{"compound": "trigonal strontium niobium oxide Sr5Nb4O15", "space_group": "P321", "method": "HSE", "calculated least direct gap [eV]": 4.36, "experimental value": "Sr5Nb4O15 (P-3c1): optical gap 4.04 eV (at an unstated temperature, from the onset of diffuse reflectance, on a powder)"}